{"compound": "monoclinic CdInGaSe2Te2", "space_group": "C2, No. 5", "system": "P = 4 GPa", "method": "DFT (r2SCAN)", "mean atomic volume [Å3/atom]": 28.4}
{"compound": "vacancy-ordered double perovskite rubidium hexachlorostannate(IV)", "space_group": "Fm-3m, No. 225", "method": "PBEsol+SOC", "mean atomic volume [Å3/atom]": 28.6, "expt.": "volume 28.94 Å³/atom (diffraction)"}
{"compound": "orthorhombic AgPdIn2Bi2", "space_group": "F222, No. 22", "method": "hybrid DFT (HSE06)", "mean atomic volume [Å3/atom]": 23.6}
{"compound": "orthorhombic gallium(II) oxide", "space_group": "Imm2, No. 44", "system": "+0.5% axial strain in the [010] direction", "method": "DFT (LDA)", "mean atomic volume [Å3/atom]": 15.0}
{"compound": "rhombohedral Ba6MoWO12", "space_group": "R-3, No. 148", "method": "mBEEF", "mean atomic volume [Å3/atom]": 18.5}
{"compound": "Ca3N2", "space_group": "P63/mmc", "method": "PET-OMAD-S+D3(BJ) (machine-learned potential)", "mean atomic volume [Å3/atom]": 17.9}
{"compound": "hexagonal Pt2Te", "space_group": "P63/mmc, No. 194", "system": "+1.5% axial strain in the [1-100] direction", "method": "DFT (PBEsol)", "mean atomic volume [Å3/atom]": 19.2}
{"compound": "WC-type molybdenum monocarbide", "method": "hybrid DFT (HSE06)", "mean atomic volume [Å3/atom]": 10.1}
{"compound": "tetragonal Ta2Co", "space_group": "I4/mcm, No. 140", "system": "-3% equibiaxial strain in (001)", "method": "hybrid DFT (HSE06)", "mean atomic volume [Å3/atom]": 14.6, "expt.": "unstrained Ta2Co (I4/mcm): volume 15.49 Å³/atom (diffraction)"}
{"compound": "hexagonal HfNiP", "space_group": "P63/mmc, No. 194", "method": "DFT (LDA)", "mean atomic volume [Å3/atom]": 13.8}
{"compound": "tetragonal HfPt2", "space_group": "I4/mmm, No. 139", "method": "r2SCAN+SOC", "mean atomic volume [Å3/atom]": 17.1}
{"compound": "orthorhombic BaLa2O4", "space_group": "Cmcm, No. 63", "method": "MACE-MPA-0 (machine-learned potential)", "mean atomic volume [Å3/atom]": 18.6}
{"compound": "trigonal MgCd2O3", "space_group": "P-3m1, No. 164", "system": "+0.75% equibiaxial strain in (0001)", "method": "PET-OMat-S (machine-learned potential)", "mean atomic volume [Å3/atom]": 12.4}
{"compound": "rhombohedral strontium titanium trioxide", "space_group": "R-3c, No. 167", "method": "DFT (r2SCAN)", "mean atomic volume [Å3/atom]": 12.0, "expt.": "SrTiO3 (Pm-3m): volume 11.85 Å³/atom (diffraction)"}
{"compound": "tetragonal germanium monoarsenide", "method": "SevenNet-0 (machine-learned potential)", "mean atomic volume [Å3/atom]": 21.5}
{"compound": "trigonal diiron silicide", "space_group": "P-3m1, No. 164", "method": "PET-OMat-S (machine-learned potential)", "mean atomic volume [Å3/atom]": 10.7}
{"compound": "cubic PdAu7", "space_group": "Fm-3m, No. 225", "method": "SG4", "mean atomic volume [Å3/atom]": 16.6}
{"compound": "Fe2Al3Ga", "space_group": "C2", "method": "DFT (r2SCAN)", "mean atomic volume [Å3/atom]": 12.6}
{"compound": "rhombohedral Li3AgCl4", "space_group": "R3m, No. 160", "system": "+1% equibiaxial strain in (0001)", "method": "DFT (PBEsol)", "mean atomic volume [Å3/atom]": 21.6}
{"compound": "fcc iridium", "space_group": "Fm-3m, No. 225", "system": "-0.75% axial strain in the [111] direction", "method": "DFT (LDA)", "mean atomic volume [Å3/atom]": 13.9, "expt.": "unstrained Ir (Fm-3m): volume 14.15 Å³/atom (diffraction)"}
{"compound": "cubic Au3PS4", "space_group": "P-43m, No. 215", "method": "r2SCAN-L", "mean atomic volume [Å3/atom]": 21.6}
{"compound": "monoclinic Li2HgSiS3Se", "space_group": "Cm, No. 8", "method": "PBEsol+D3", "mean atomic volume [Å3/atom]": 20.5}
{"compound": "monoclinic lutetium dititanate", "space_group": "C2/m, No. 12", "method": "optB88-vdW", "mean atomic volume [Å3/atom]": 14.4}
{"compound": "3C-aluminium nitride", "system": "-3% axial strain in the [110] direction", "method": "TM", "mean atomic volume [Å3/atom]": 10.2, "expt.": "unstrained AlN (P63mc): volume 10.43 Å³/atom (diffraction)"}